Calculated properties

We ran PBE on rock-salt lead(II) selenide (Fm-3m) and found that its average volume per atom is 30.0 A^3/atom. Experiment gives it a volume of 28.67 Å³/atom (298 K, diffraction).